Calculated properties

monoclinic K4GeP4S12 (C2/c, no. 15) | r²SCAN | unit cell dimension a 12.303 Å | unit-cell parameter b 7.932 Å | lattice constant c 23.421 Å | lattice parameter β 100.45 deg
Ba2GdInTe5 (Cmc21), on the r2SCAN+rVV10 structure | r2SCANh | calculated smallest direct band-gap energy E_g,dir 1.52 eV
delta-AuSn (P63/mmc) | HSE06 | formation energy per atom -0.13 eV per atom [observed: formation enthalpy = -30.5 kJ/mol (at 273 K, by metal solution calorimetry)]
tetragonal Ti2Na2Sb2O (I4/mmm, no. 139) | B3LYP | net spin moment 0.29 μB/atom
orthorhombic HgCs2Se2 (Pbam, no. 55) | rev-vdW-DF2 | formation energy per atom -0.90 eV per atom
brucite Mg(OH)2 (P-3m1) | GGA-PBE | V/N 8.5 Å³/atom [observed: volume = 8.15 Å³/atom (diffraction)]
YNi2B2C (I4/mmm) | BLYP | C33 243 GPa | C44 55.5 GPa | C66 107 GPa [observed: C33 = 256.1 GPa (77 K, ultrasonic phase method), C44 = 67 GPa (300 K, time of flight), C66 = 142 GPa (300 K, ultrasound)]
spinel zinc thiochromite | B3LYP | C33 136 GPa | C44 55.1 GPa | C66 55.1 GPa
orthorhombic Sb2Se3 (Pnma) | vdW-DF2 | unit cell dimension a 12.883 Å | unit-cell parameter b 4.184 Å | lattice constant c 12.195 Å [observed: a = 11.68 Å (300 K, on the paper's own axes)]
spinel Sn3N4 (Fd-3m) | r²SCAN | unit cell dimension a 9.045 Å [observed: a = 9.037 Å (powder, neutron diffraction)]
tetragonal C12A7 (Ca12Al14O33) (I-4, no. 82) | HSE06 | calculated band gap 3.23 eV [observed: Ca12Al14O33 (I-43d): band gap = 7.0 eV (stoichiometric insulating C12A7, approximate)]
delta-Er2S3 (P21/m), on the r2SCAN structure | HSE06 (remark: 4f levels left out) | calculated band gap 2.29 eV [observed: band gap = 2.58 eV (monoclinic, single crystal)]
monoclinic indium(III) bromide (InBr3) (C2/m, no. 12) | AM05 (remark: it relaxed far from the starting structure) | formation energy per atom -0.84 eV per atom [observed: formation enthalpy = -428.8 kJ/mol (at 298 K)]
B1 lithium fluoride | r2SCANh | unit cell dimension a 3.977 Å [observed: a = 4.03 Å (rock-salt)]
RbTiO(AsO4) (Pna21) | revPBE | electronic dielectric constant 3.69
orthorhombic yttrium orthoaluminate (YAlO3) (Pnma, no. 62) | HSEsol | formation energy per atom -3.59 eV per atom [observed: formation enthalpy = -1813.4 kJ/mol (perovskite, 298 K)]